Calculated properties

| compound | space group | theory | result | experiment |
|---|---|---|---|---|
| CdMgO8Pu2 | Cmmm | r2SCAN shifted to the HSE06 gap | zero-frequency electronic refractive index 2.45; high-frequency dielectric constant ε∞ 6.01; n at 589 nm 2.99; Δn (long-wavelength limit) 0.956; optical anisotropy Δn (589 nm) 2.032; direct absorption onset at α = 1 μm⁻¹ 2.44 eV | - |
| BiLaRb2Te4 | P2/m | r2SCAN shifted to the HSE06 gap+SOC | zero-frequency electronic refractive index 2.89; high-frequency dielectric constant ε∞ 8.32; n at 589 nm 3.85; Δn (long-wavelength limit) 0.374; optical anisotropy Δn (589 nm) 1.077; direct absorption onset at α = 1 μm⁻¹ 1.68 eV | - |
| RaSi6ON8 | Imm2 | r2SCAN shifted to the HSE06 gap | zero-frequency electronic refractive index 1.96; high-frequency dielectric constant ε∞ 3.83; n at 589 nm 1.99; Δn (long-wavelength limit) 0.014; optical anisotropy Δn (589 nm) 0.014; Abbe value 48 | - |
| double perovskite Ba2O6SbY | Fm-3m | r2SCAN shifted to the HSE06 gap | zero-frequency electronic refractive index 1.93; high-frequency dielectric constant ε∞ 3.72; n at 589 nm 1.96; Abbe value 46; direct absorption onset at α = 1 μm⁻¹ 6.29 eV; calculated absorption edge offset above Eg 0.56 eV | - |
| CrFe3O24P6Sn2 | R3 | r2SCAN+U shifted to the HSE06 gap | zero-frequency electronic refractive index 1.87; high-frequency dielectric constant ε∞ 3.48; n at 589 nm 1.95; Δn (long-wavelength limit) 0.060; optical anisotropy Δn (589 nm) 0.072; direct absorption onset at α = 1 μm⁻¹ 2.41 eV | - |
| Ba2CsF9Zn2 | R3m | r2SCAN shifted to the HSE06 gap | zero-frequency electronic refractive index 1.56; high-frequency dielectric constant ε∞ 2.44; n at 589 nm 1.57; Δn (long-wavelength limit) 0.002; optical anisotropy Δn (589 nm) 0.002; Abbe value 91 | - |
| Sc2Te3 | P-31c | r2SCAN+rVV10 shifted to the HSE06 gap | zero-frequency electronic refractive index 3.32; high-frequency dielectric constant ε∞ 11.0; n at 589 nm 3.85; Δn (long-wavelength limit) 0.012; optical anisotropy Δn (589 nm) 1.324; direct absorption onset at α = 1 μm⁻¹ 1.12 eV | - |
| BaFe2OS2 | Pmmn | r2SCAN shifted to the HSE06 gap | zero-frequency electronic refractive index 2.36; high-frequency dielectric constant ε∞ 5.55; n at 589 nm 2.64; Δn (long-wavelength limit) 0.274; optical anisotropy Δn (589 nm) 0.595; direct absorption onset at α = 1 μm⁻¹ 2.51 eV | - |
| InRb3Sb2 | Ibam | r2SCAN+rVV10 shifted to the HSE06 gap | zero-frequency electronic refractive index 2.71; high-frequency dielectric constant ε∞ 7.34; n at 589 nm 3.10; Δn (long-wavelength limit) 0.158; optical anisotropy Δn (589 nm) 0.450; direct absorption onset at α = 1 μm⁻¹ 1.40 eV | - |
| Ca2LaMoO6 | P21/c | r2SCAN+U shifted to the HSE06 gap | zero-frequency electronic refractive index 2.16; high-frequency dielectric constant ε∞ 4.68; n at 589 nm 2.04; Δn (long-wavelength limit) 0.090; optical anisotropy Δn (589 nm) 0.333; direct absorption onset at α = 1 μm⁻¹ 1.91 eV | - |
| Ac3K4NdS8 | R-3m | r2SCAN+rVV10 shifted to the HSE06 gap | zero-frequency electronic refractive index 2.10; high-frequency dielectric constant ε∞ 4.40; n at 589 nm 2.19; Δn (long-wavelength limit) 0.101; optical anisotropy Δn (589 nm) 0.123; Abbe value 16 | - |
| Ba8Bi5F | I-4 | r2SCAN+rVV10 shifted to the HSE06 gap | zero-frequency electronic refractive index 3.14; high-frequency dielectric constant ε∞ 9.84; n at 589 nm 3.54; Δn (long-wavelength limit) 0.160; optical anisotropy Δn (589 nm) 0.150; direct absorption onset at α = 1 μm⁻¹ 1.13 eV | - |
| Ag2HgS2Se2Sn | C2 | r2SCAN+rVV10 shifted to the HSE06 gap | zero-frequency electronic refractive index 2.95; high-frequency dielectric constant ε∞ 8.70; n at 589 nm 3.03; Δn (long-wavelength limit) 0.064; optical anisotropy Δn (589 nm) 0.217; direct absorption onset at α = 1 μm⁻¹ 0.77 eV | - |
| Se4Y2Zn | Fd-3m | r2SCAN+rVV10 shifted to the HSE06 gap | zero-frequency electronic refractive index 2.57; high-frequency dielectric constant ε∞ 6.59; n at 589 nm 2.77; direct absorption onset at α = 1 μm⁻¹ 2.53 eV; calculated absorption edge offset above Eg 1.47 eV; direct absorption onset at α = 10 μm⁻¹ 3.15 eV | - |
| B2BaNaO6Y | R-3 | r2SCAN shifted to the HSE06 gap | zero-frequency electronic refractive index 1.70; high-frequency dielectric constant ε∞ 2.90; n at 589 nm 1.72; Δn (long-wavelength limit) 0.047; optical anisotropy Δn (589 nm) 0.049; Abbe value 56 | - |
| Cl6KLi2Sc | R3 | r2SCAN shifted to the HSE06 gap | zero-frequency electronic refractive index 1.70; high-frequency dielectric constant ε∞ 2.88; n at 589 nm 1.72; Δn (long-wavelength limit) 0.001; optical anisotropy Δn (589 nm) 0.001; Abbe value 37 | - |
| LaNa3Pu2Se6 | C2/m | r2SCAN+rVV10 shifted to the HSE06 gap | zero-frequency electronic refractive index 2.30; high-frequency dielectric constant ε∞ 5.31; n at 589 nm 2.46; Δn (long-wavelength limit) 0.202; optical anisotropy Δn (589 nm) 0.294; direct absorption onset at α = 1 μm⁻¹ 2.49 eV | - |
| FIn3O4 | Cc | r2SCAN shifted to the HSE06 gap | zero-frequency electronic refractive index 1.91; high-frequency dielectric constant ε∞ 3.65; n at 589 nm 1.97; Δn (long-wavelength limit) 0.033; optical anisotropy Δn (589 nm) 0.043; direct absorption onset at α = 1 μm⁻¹ 2.99 eV | - |
| CaY2Se4 | P2/m | r2SCAN+rVV10 shifted to the HSE06 gap | zero-frequency electronic refractive index 2.43; high-frequency dielectric constant ε∞ 5.92; n at 589 nm 2.62; Δn (long-wavelength limit) 0.111; optical anisotropy Δn (589 nm) 0.164; direct absorption onset at α = 1 μm⁻¹ 3.03 eV | - |
| C16H19CrS2 | P-1 | r2SCAN+rVV10 shifted to the HSE06 gap | zero-frequency electronic refractive index 1.88; high-frequency dielectric constant ε∞ 3.52; n at 589 nm 1.94; Δn (long-wavelength limit) 0.198; optical anisotropy Δn (589 nm) 0.224; Abbe value 16 | - |
| ErKS2 | R-3m | r2SCAN+rVV10 shifted to the HSE06 gap | zero-frequency electronic refractive index 2.15; high-frequency dielectric constant ε∞ 4.61; n at 589 nm 2.24; Δn (long-wavelength limit) 0.096; optical anisotropy Δn (589 nm) 0.119; Abbe value 17 | - |
| Na2PdS8O26 | P21/c | r2SCAN shifted to the HSE06 gap | zero-frequency electronic refractive index 1.60; high-frequency dielectric constant ε∞ 2.55; n at 589 nm 1.62; Δn (long-wavelength limit) 0.058; optical anisotropy Δn (589 nm) 0.067; Abbe value 49 | - |
| AgGaTe2 | I-42d | r2SCAN+rVV10 shifted to the HSE06 gap | zero-frequency electronic refractive index 3.04; high-frequency dielectric constant ε∞ 9.23; n at 589 nm 3.72; Δn (long-wavelength limit) 0.004; optical anisotropy Δn (589 nm) 0.003; direct absorption onset at α = 1 μm⁻¹ 1.40 eV | refractive index 3.3 (chalcopyrite), electronic permittivity 11 (along c, 300 K), size of the birefringence 0.017 (at 15000 nm) |
| AgDyRaTe3 | Cmcm | r2SCAN+rVV10 shifted to the HSE06 gap | zero-frequency electronic refractive index 2.78; high-frequency dielectric constant ε∞ 7.75; n at 589 nm 3.14; Δn (long-wavelength limit) 0.080; optical anisotropy Δn (589 nm) 0.047; direct absorption onset at α = 1 μm⁻¹ 1.84 eV | - |
| AuBiIn4Se8 | R3m | r2SCAN+rVV10 shifted to the HSE06 gap | zero-frequency electronic refractive index 3.52; high-frequency dielectric constant ε∞ 12.4; n at 589 nm 3.61; Δn (long-wavelength limit) 0.161; optical anisotropy Δn (589 nm) 0.060; direct absorption onset at α = 1 μm⁻¹ 0.57 eV | - |
| Ba3BiNaO6 | R-3c | r2SCAN shifted to the HSE06 gap | zero-frequency electronic refractive index 1.96; high-frequency dielectric constant ε∞ 3.84; n at 589 nm 2.01; Δn (long-wavelength limit) 0.002; optical anisotropy Δn (589 nm) 0.000; Abbe value 24 | - |
| In2Se3 | R-3 | r2SCAN+rVV10 shifted to the HSE06 gap | zero-frequency electronic refractive index 3.16; high-frequency dielectric constant ε∞ 10.0; n at 589 nm 3.60; Δn (long-wavelength limit) 0.042; optical anisotropy Δn (589 nm) 0.044; direct absorption onset at α = 1 μm⁻¹ 0.90 eV | In2Se3 (phase not stated): electronic permittivity 9.53 |
| perovskite NdO3Rh | - | r2SCAN shifted to the HSE06 gap | zero-frequency electronic refractive index 2.66; high-frequency dielectric constant ε∞ 7.07; n at 589 nm 2.95; Δn (long-wavelength limit) 0.112; optical anisotropy Δn (589 nm) 0.172; direct absorption onset at α = 1 μm⁻¹ 2.54 eV | - |
| Ca2NiO6Ti | R-3 | r2SCAN+U shifted to the HSE06 gap | zero-frequency electronic refractive index 2.73; high-frequency dielectric constant ε∞ 7.43; n at 589 nm 3.43; Δn (long-wavelength limit) 0.035; optical anisotropy Δn (589 nm) 0.165; direct absorption onset at α = 1 μm⁻¹ 2.21 eV | - |
| K2O4PmTb | P2/m | r2SCAN shifted to the HSE06 gap | zero-frequency electronic refractive index 1.82; high-frequency dielectric constant ε∞ 3.32; n at 589 nm 1.85; Δn (long-wavelength limit) 0.084; optical anisotropy Δn (589 nm) 0.091; Abbe value 39 | - |
| C10H18O6 | P21/c | r2SCAN+rVV10 shifted to the HSE06 gap | zero-frequency electronic refractive index 1.62; high-frequency dielectric constant ε∞ 2.64; n at 589 nm 1.64; Δn (long-wavelength limit) 0.027; optical anisotropy Δn (589 nm) 0.027; Abbe value 78 | - |
| Cs2F5KORu | I4mm | r2SCAN shifted to the HSE06 gap | zero-frequency electronic refractive index 1.61; high-frequency dielectric constant ε∞ 2.60; n at 589 nm 1.63; Δn (long-wavelength limit) 0.131; optical anisotropy Δn (589 nm) 0.147; Abbe value 44 | - |